{"compound": "γ2-Mn5Al8", "space_group": "R3m", "method": "HISS", "average DOS within approximately ±0.4 eV of the Fermi level [states/eV per atom]": 0.349, "spin polarization ratio near the Fermi energy [%]": -28.51, "highest spin magnetic moment among all atomic sites [Bohr magnetons]": 3.769}
{"compound": "orthorhombic magnesium orthogermanate (010) surface", "space_group": "Pbam", "system": "4.5 Å thick film", "method": "HISS", "E_vac − E_VBM [eV]": 7.53}
{"compound": "Ta2GaC MAX phase", "space_group": "P63/mmc", "method": "HISS", "average DOS within approximately ±0.4 eV of the Fermi level [states/eV per atom]": 0.268}
{"compound": "tetragonal Ti2MoPd", "space_group": "P4/mmm", "system": "Hf-for-Mo substitution (Hf_Mo), 1 out of 8", "method": "HISS", "average DOS within approximately ±0.4 eV of the Fermi level [states/eV per atom]": 0.452}
{"compound": "AlB2-type HfB2", "space_group": "P6/mmm", "system": "Al substituting for Hf, 12.5% Al", "method": "HSE03", "average DOS within approximately ±0.4 eV of the Fermi level [states/eV per atom]": 0.078}
{"compound": "NaLaNiWO6", "space_group": "P21/m", "system": "neutral O vacancy (site 4 of 4), 40-atom cell", "method": "PBEsol", "maximum host-atom displacement [Å]": 0.968}
{"compound": "orthorhombic MnFe5Co2", "space_group": "Cmm2", "method": "MACE-MPA-0 (machine-learned potential)", "remark": "without LO-TO splitting", "top zone-centre optical mode [1/cm]": 262}
{"compound": "orthorhombic chromium diarsenide (010) surface", "space_group": "Cmc21", "system": "22.7 Å thick film", "method": "r2SCAN", "work function Φ [eV]": 4.95}
{"compound": "hexagonal zirconium(III) iodide", "space_group": "P63/mcm", "system": "Te-for-I substitution (Te_I), with 5.56% tellurium", "method": "r2SCAN+D3(BJ)", "unit cell dimension a [Å]": 7.343, "length of lattice vector c [Å]": 6.590, "average bond length at the dopant site (2 nearest neighbors) [Å]": 2.780, "ΔV_atom/V_atom [%]": 0.547}
{"compound": "Be4B", "space_group": "P4/nmm", "experimental value": "volume = 8.00 Å³/atom (diffraction)", "method": "r2SCAN+D3(BJ)", "average volume per atom [Å³ per atom]": 7.7}
{"compound": "orthorhombic K2LiGaAs2", "space_group": "Cmce", "method": "vdW-DF2", "remark": "doubtful: it includes the strain energy of another functional's geometry", "formation energy [eV/atom]": -0.62}
{"compound": "rhombohedral SrMnF6 (11-20) surface", "space_group": "R-3m", "system": "3.6 Å thick film", "method": "HSE06", "net spin moment [μB per atom]": 0.38}